| Compound | Space group | Case | Theory | Remark | Result | experimental value |
|---|---|---|---|---|---|---|
| LiYRhSb | F-43m | - | DFT (LDA) | - | average electron effective mass 0.37 m_e | - |
| MgAuSb | F-43m | - | DFT-r2SCAN | - | lowest zone-center optical phonon frequency (negative if imaginary) 119.5 cm^-1 | - |
| VNb2WSi4 | Pmmm | at 12 GPa | vdW-DF-cx | - | V/N 14 Å³ per atom | - |
| Cs3TcO4 | I-42m | - | DFT-r2SCAN | - | V/N 24 Å³ per atom | - |
| bismuth oxytelluride | I4/mmm | +1% uniaxial strain along [110], other dimensions held | TM | - | average DOS within approximately ±0.2 eV of the Fermi level 0.051 states/eV per atom | - |
| Ti2Mn2Ir2AlGe | P-4m2 | - | DFT-PBEsol | - | average DOS within approximately ±0.2 eV of the Fermi level 0.703 states/eV per atom; spin polarization ratio near the Fermi energy -48.82 %; highest spin moment of any atom 0.409 Bohr magnetons | - |
| Ti2Si3 | P-4c2 | - | DFT-r2SCAN | - | average DOS within approximately ±0.4 eV of the Fermi level 0.684 states/eV per atom | - |
| cesium silver bismuth chloride double perovskite | - | -2.25% biaxial strain in the (001) plane | GLLB-SC | - | average electron effective mass 0.37 m_e | - |
| SrMgAl4 | F-43m | - | DFT-PBEsol | - | bulk modulus B0 55 GPa | - |
| Cs2RbAgF6 | Fm-3m | on the lattice of Cs2RbCuF6 | DFT-r2SCAN | doubtful: a missing or small moment may come from starting with too little spin, or none | average DOS within approximately ±0.2 eV of the Fermi level 0.917 states/eV per atom | - |
| C10H6O6 | C2/c | - | evGW0@r2SCAN | - | calculated smallest valence-to-conduction band gap at the same k-point 5.100 eV | - |
| ScNiNS | P4/mmm | - | DFT-r2SCAN | - | lattice constant a 3.196 Å; c-axis lattice parameter 5.056 Å; D_calc 4.813 g/cc; average nearest-neighbor distance 2.260 Å | - |
| NaBaCdP | P4/nmm | - | DFT-r2SCAN | - | lowest zone-center optical phonon frequency (negative if imaginary) 24.73 cm^-1 | - |
| YPdSi | P63/mmc | - | rev-vdW-DF2 | - | average DOS within approximately ±0.2 eV of the Fermi level 0.714 states/eV per atom | - |
| CsKPdSe2 | Imm2 | - | DFT-PBEsol | - | direction-averaged hole mass mh (harmonic mean) 0.906 m_e; VRH shear modulus G 11.80 GPa; E_Hill 31.19 GPa; ν_VRH 0.322; aggregate compressional wave velocity VP 3.007 km/s | - |
| TlLiHgTe2 | I-4m2 | - | DFT (LDA) | - | second-order elastic constant C13 24.02 GPa; second-order elastic constant C33 62.95 GPa; second-order elastic constant C44 4.04 GPa; ν_VRH 0.378 | - |
| SrBi2Se6 | P-31m | - | DFT-HSE06 | - | calculated band-gap energy 0.0 eV | - |
| α-CF4 | C2/c | - | HSE06+D3 | - | calculated smallest valence-to-conduction band gap at the same k-point 11.85 eV | - |
| Fe8Li3ZnGe4 | I4/mmm | - | GAM | doubtful | V/N 13 Å³ per atom | - |
| Cu2CrSiSe4 | Pmn21 | +3.6% biaxial strain in the (100) plane, other dimensions held | DFT-HSE06 | - | highest spin moment of any atom 3.728 Bohr magnetons | - |
| ReCu2Zn | P4/mmm | - | MACE-MPA-0 (machine-learned potential) | - | second-order elastic constant C44 93.58 GPa; highest Γ-point phonon frequency of the simulation cell 217.3 cm^-1; ν_VRH 0.362; aggregate compressional wave velocity VP 4.710 km/s; S-wave velocity of the polycrystalline material 2.193 km/s; Debye temperature derived from elastic moduli 311.6 K | - |
| Ti3SiB | Cmcm | at 2 GPa | DFT-r2SCAN | - | calculated band-gap energy 0.0 eV | - |
| Ta2Co | I4/mcm | +1.5% uniaxial strain along [110] | EAM (force field) | - | elastic strain energy 2.227 meV per atom; σ (uniaxial, tension positive) 3.074 GPa | - |
| Ti4Co3IrAs4 | P-43m | - | DFT-HSE06 | - | ΔHf -0.9 eV/atom | - |
| CH6N4O4 | P21/c | at 4 GPa | HSE06+D3 | - | V/N 8 Å³ per atom | CH6N4O4 (P21/c) at ambient pressure: volume = 9.09 Å³/atom (296 K, diffraction) |
| MoH3F3 | R3m | - | PBEsol+DMFT | - | largest screened d-shell local moment in the paramagnetic phase 0.000 Bohr magnetons; instantaneous d-shell moment (maximum over sites) 1.311 Bohr magnetons | - |
| BaSrCaFeO6 | P42/mmc | - | DFT-PBEsol | - | lattice constant a 5.716 Å; c-axis lattice parameter 8.084 Å; D_calc 5.241 g/cc; average nearest-neighbor distance 2.071 Å | - |
| Ag2ZnSiO4 | I-4 | - | SevenNet-0 (machine-learned potential) | - | lowest zone-center optical phonon frequency (negative if imaginary) 40.93 cm^-1 | - |
| W2S3 | P21/m | -0.5% biaxial strain in the (001) plane | DFT-r2SCAN | - | longest center-to-vertex distance in the W coordination polyhedron 2.807 Å; strain along the (001) plane normal 0.305 % | - |
| CSi3 | P-4m2 | - | DFT-r2SCAN | - | V/N 15 Å³ per atom | - |
| Ru5Co | Pmmm | - | DFT-r2SCAN | doubtful: it includes the strain energy of another functional's geometry | ΔHf 0.2 eV/atom | - |
| Cr3NiN | P-4m2 | - | DFT (LDA) | doubtful: it includes the strain energy of another functional's geometry | ΔHf -0.3 eV/atom | - |